Simulation summary

With PET-OMat-S (machine-learned potential), we obtain for BaScInSi₂ in #65 (remark: without LO-TO splitting) a highest phonon wavenumber at q = 0 (without LO–TO splitting) of 448 cm-1.

Calculations on Fe₆CoPt in #123 (biaxial ε∥ = +1%, (001) plane) with PBEsol yield a V/N of 12 Å3/atom.

Calculations on Ge₂Si in #44 with PET-OMAD-S (machine-learned potential) yield a V/N of 22 Å3/atom.

With PBE+U, we obtain for La₃PbVO₈ in #63 an a-axis length of 5.917 Å, a lattice parameter b of 18.20 Å and a lattice constant c of 7.938 Å. In experiments on it, a = 5.871, b = 17.877, c = 7.899 Å (100 K, diffraction, on the paper's own axes).

With PBEsol, we obtain for Y₂HfGeO₇ in #8 (uniaxial strain ∥ [010]: -0.8%) a lowest zone-centre optic mode frequency (negative when imaginary) of 93.54 cm-1, an average ε∞ of 3.634 and an isotropically averaged refractive index n(λ → ∞) of 1.906.

With PET-OMat-S+D3(BJ) (machine-learned potential), we obtain for Mg₂SnSiN₄ in #82 a V/N of 12 Å3/atom.

With LDA, we obtain for AgBiAsI in R3m a bulk modulus B of 49 GPa.

Calculations on Sr₂MgB₂S₆ in #12 with SevenNet-l3i5 (machine-learned potential) yield a bulk modulus B of 39 GPa.